Calculated properties

Formula, Space group, Case, Method, Remark, Result, experimental value
BiO2, C2/c, +3% uniaxial strain along [001], r²SCAN+D4, -, lowest optical phonon at the zone centre (negative if imaginary) 57.19 cm⁻¹; mean electronic relative permittivity 6.214; long-wavelength refractive index (mean over directions) 2.493, -
ZnAg, #164, -, PET-OMat-S (machine-learned potential), -, volume 16.5 Å³ per atom, ZnAg (Pm-3m): volume 15.72 Å³/atom (diffraction)
Fe6Co4NiPt, #12, -, DFT (LDA), -, density of states within about 0.4 eV of the Fermi level 1.155 states/eV per atom; spin polarisation near the Fermi level -49.58 %; largest spin moment on one atom 2.598 μB, -
Be2Zn2Se3S, #8, -, PET-MAD-S 1.6+D3(BJ) (machine-learned potential), -, bulk modulus 75 GPa, -
YZr2N3, #164, -, MACE-MPA-0 (machine-learned potential), -, lowest optical phonon at the zone centre (negative if imaginary) 113.3 cm⁻¹, -
Ga4PAsSb2, #25, +0.75% uniaxial strain along [010], B3PW91, -, theoretical smallest direct gap 1.049 eV, -
Ta3Nb2Bi, #65, -, DFT-r2SCAN, -, volume 19.0 Å³ per atom, -
strontium zincate, #166, -, DFT-r2SCAN, without LO-TO splitting, highest zone-center phonon frequency 769 cm⁻¹, -
MgSc3Pt2, #123, -, optB88-vdW, -, density of states within about 0.2 eV of the Fermi level 0.760 states/eV per atom, -
hexagonal boron nitride, -, started as P63/mmc, GFN1-xTB (tight binding), -, theoretical band gap 4.03 eV, band gap 5.9 eV (hexagonal)
Ti4Ni4In2BiSb, #82, -0.5% biaxial strain in the (001) plane, DFT-HSE06, -, lowest optical phonon at the zone centre (negative if imaginary) 92.53 cm⁻¹, -
MnFeNiGa, F-43m, -, SCAN, -, volume 11.6 Å³ per atom, -
lanthanum zirconium oxide, #12, -, DFT-HSE06, -, theoretical band gap 5.64 eV, -
orthorhombic silicon(IV) selenide, #72, -, DFT (LDA), doubtful: it relaxed to a cell whose proportions differ from the given one's by over 8%, theoretical smallest direct gap 1.423 eV, -
TaRuRhGa, #216, -, DFT (LDA), -, density of states within about 0.2 eV of the Fermi level 0.933 states/eV per atom; mean Fermi velocity 2.521 10⁵ m/s; elastic constant C11 208.7 GPa; elastic constant C12 290.3 GPa; elastic constant C44 99.71 GPa, -
Sn3Se4, #55, -, HISS, doubtful: it relaxed to a cell whose proportions differ from the given one's by over 8%, elastic Debye temperature 175.5 K, -
BaMnGe, #129, at 2 GPa, SevenNet-l3i5 (machine-learned potential), doubtful: it relaxed to a cell whose proportions differ from the given one's by over 8%, volume 27.6 Å³ per atom, BaMnGe (P4/nmm) at ambient pressure: volume 26.73 Å³/atom (diffraction)
ordered Hg0.6Zn0.4Te, #119, +2.4% uniaxial strain along [001], DFT-r2SCAN, -, mean transverse strain -0.914 %, -
Ag2Ga2STe3, #5, -, DFT-HSE06, -, lowest optical phonon at the zone centre (negative if imaginary) 33.00 cm⁻¹, -
RbYIn2Br6, R3, -, DFT-PBEsol, -, formation energy -1.48 eV per atom, -
Sc2PdAu3, #99, -, r²SCAN+SOC, -, density of states within about 0.4 eV of the Fermi level 0.418 states/eV per atom, -
Pb4HgZnTe6, #156, -, DFT-HSE06, -, volume 41.4 Å³ per atom, -
NaAgLiRhH6, #216, -, vdW-DF3-opt1, -, formation energy -0.23 eV per atom, -
Mg4VPAs6, #8, -, DFT-HSE06, -, theoretical band gap 0.57 eV, -
InAlPSb, P3m1, -, DFT-PBEsol, -, shear modulus (Hill average) 28.74 GPa; Young's modulus (Hill average) 74.14 GPa; elastic constant C11 100.7 GPa; elastic constant C12 42.00 GPa; elastic constant C13 30.53 GPa; elastic constant C33 121.8 GPa, -
PtB, Pnma, -, DFT-HSE06, doubtful: it includes the strain energy of another functional's geometry, formation energy -0.11 eV per atom, -
ordered Mo0.5W0.5Ge2, #65, at 3 GPa, PET-OMat-S (machine-learned potential), -, volume 15.1 Å³ per atom, -
CdAl4Sb4Se, #160, -, SevenNet-l3i5 (machine-learned potential), without LO-TO splitting, highest zone-center phonon frequency 330 cm⁻¹, -
CdSnSiO5, #15, at 8 GPa, MACE-MPA-0 (machine-learned potential), without LO-TO splitting, highest zone-center phonon frequency 948 cm⁻¹, -
CaAu3Ga2, #65, -, r²SCAN+SOC, -, volume 19.2 Å³ per atom, -
diniobium pentoxide, #12, -0.8% uniaxial strain along [100], SOGGA11, doubtful: it relaxed to a cell whose proportions differ from the given one's by over 8%, static dielectric constant 47.0, unstrained Nb2O5 (amorphous): static permittivity 40
SrCdSi, P63/mmc, -, BEEF-vdW, -, theoretical band gap 0.00 eV, -